Calculated properties

According to HSE06, As2 Ni2 Sr1 [I4/mmm] (remark: doubtful: it relaxed to a cell whose proportions differ from the given one's by over 8%) has a computed bandgap of 0.0 eV. Experiment gives it a band gap of 0 eV (a metal, no gap).

At the r²SCAN level, Hg4SSe2Te [R3m] shows a mean atomic volume of 30 Å3/atom.

At the GFN1-xTB (tight binding) level, CaF2-type nickel disilicide (shear strain of +6.75% between the [110] and [001] directions) shows a frequency of the lowest Γ-point optical mode (negative values denote imaginary frequencies) of 146.3 1/cm.

At the LDA level, N2 Pb1 Sr1 [I-42d] shows a computed bandgap of 0.3 eV.

At the PBEsol level, Cr3 Ir2 Pt1 Zr6 [Cmmm] (remark: doubtful: it relaxed to a cell whose proportions differ from the given one's by over 8%) shows a mean atomic volume of 17 Å3/atom.

At the HSE06 level, MgAg2SiSe4 [I-4] (on the lattice of MgAg2SiS4) shows a computed bandgap of 2.7 eV.

At the AK13 level, Be1 Cd4 Se1 Te4 [Imm2] shows a hole effective mass (harmonic mean over directions) of 0.374 m_0.

According to r²SCAN, N3 Ta2 Zr1 [Ima2] has a mean atomic volume of 12 Å3/atom.

At the PBEsol level, Rb3In2I5 [C2/m] shows a frequency of the lowest Γ-point optical mode (negative values denote imaginary frequencies) of 29.17 1/cm.

According to r2SCAN+D3(BJ)-ATM, SrCaTi2N4 [P4mm] has a formation enthalpy of -1.7 eV per atom.

At the HISS level, ordered MgS$_{0.25}$Se$_{0.5}$Te$_{0.25}$ [Pmm2] shows an electron effective mass m* of 0.26 m_0.

At the HSE06 level, Au1 B1 C4 N4 [P-43m] shows a computed bandgap of 5.4 eV.

At the MS-B86bl level, tetragonal PTO (uniaxial [100] strain of -3.6%, laterally clamped) shows a computed minimum direct band gap of 2.737 eV.

At the B3PW91 level, Al4 Er1 Nb1 [F-43m] shows a largest local spin magnetic moment μ$_{spin}$ of 2.885 μ_B.

At the GFN1-xTB (tight binding) level, Al5 As2 Bi1 P2 [R3m] (-1.5% biaxial (0001) strain at constant perpendicular cell length) shows a ΔE vs. the undeformed cell of 4.705 meV atom⁻¹ and an average in-plane stress (tensile positive) of -2.131 GPa.

At the PBEsol level, Ag4Cd2InGa [Cmmm] shows a mean atomic volume of 18 Å3/atom.

According to HSE06, Co1 Pt8 [I4/mmm] (+1.5% isotropic strain within the (001) plane) has a DOS within ~0.2 eV of E$_F$ of 0.582 states/eV per atom, a spin polarisation near the Fermi level of -6.67 %, a largest local spin magnetic moment μ$_{spin}$ of 2.530 μ_B, a ΔE vs. the undeformed cell of 5.314 meV atom⁻¹ and an average in-plane stress (tensile positive) of 3.676 GPa.

At the PBEsol+DMFT level, Fe3 V1 Zr2 [R-3m] shows a long-time d-shell moment in the paramagnet (maximum over sites) of 0.782 μ_B, a maximum instantaneous local moment of a d shell of 1.983 μ_B and a quasiparticle mass renormalisation of 1.871.

At the optB86b-vdW level, Bi1 S4 Sb3 Te2 [Pm] (remark: doubtful) shows a hole effective mass (harmonic mean over directions) of 0.385 m_0.

At the HSE12s level, Pd6Pt2Ag [Immm] shows a DOS within ~0.4 eV of E$_F$ of 0.845 states/eV per atom and a mixing energy relative to Pt$_8$Ag and Pd$_8$Ag in the I4/mmm structure of -11.52 meV atom⁻¹.

At the HISS level, Ir1 Ru1 Si2 [Pmn2$_1$] shows a computed bandgap of 0.0 eV.

At the PBEsol level, Ag1 Cu1 Zn4 [P4/mmm] shows a frequency of the lowest Γ-point optical mode (negative values denote imaginary frequencies) of 92.64 1/cm.

According to SevenNet-l3i5 (machine-learned potential), Co1 O6 Sn2 Zn1 [R3] has an elastic stiffness constant C$_{44}$ of 23.66 GPa, a Hill-averaged Poisson ratio of 0.375, a v$_L$ (polycrystal) of 5.395 km s⁻¹, a transverse sound velocity v$_t$ of the polycrystalline aggregate of 2.410 km s⁻¹ and a Θ$_D$ (elastic) of 355.1 K.

According to DD-RSH-CAM, ordered Cs$_{0.5}$Rb$_{0.5}$LiS [P4mm] has a computed minimum direct band gap of 4.632 eV.

At the PBEsol level, Ag1 Mg1 Zn4 [P-6] shows a computed bandgap of 0.0 eV.

At the rigid-ion Morse (force field) level, lithium stannate (Li$_2$SnO$_3$) [Cmmm] (uniaxial [100] strain of +2.4%, laterally clamped) shows a ΔE vs. the undeformed cell of 6.208 meV atom⁻¹ and a uniaxial normal stress (compression negative) of 7.516 GPa.

At the rSCAN level, Cl6 Sn1 Zr1 [R-3] (same cell size and shape as SnZrBr$_6$) shows a computed bandgap of 2.7 eV.

According to r2SCAN+D3(BJ), Se1 Te1 W1 [C2/m] (-3% isotropic strain within the (100) plane) has a longest center-to-vertex distance in the Te coordination polyhedron of 2.803 angstrom and a (100) out-of-plane strain of 2.738 %.

According to LDA, Ca4 I2 S1 Te1 [P2/m] has a formation enthalpy of -1.7 eV per atom.

According to LDA, ordered Zn$_{0.25}$Cd$_{0.75}$S$_{0.25}$Te$_{0.75}$ [P3m1] has an isotropic shear modulus μ (Hill approximation) of 13.08 GPa, a polycrystalline Young's modulus (Hill) of 35.99 GPa, an elastic stiffness constant C$_{11}$ of 60.63 GPa, an elastic stiffness constant C$_{12}$ of 42.17 GPa, an elastic stiffness constant C$_{13}$ of 35.24 GPa and an elastic stiffness constant C$_{33}$ of 91.70 GPa.

According to PET-OMat-S (machine-learned potential), ordered Sc$_2$Hf$_{0.5}$Ti$_{0.5}$In$_3$ [I4/mmm] (remark: without LO-TO splitting) has a maximum zone-center phonon frequency (no LO-TO splitting) of 231 1/cm.

At the PBEsol level, B1 Be2 F2 Fr1 O3 [R32] shows a mean atomic volume of 14 Å3/atom.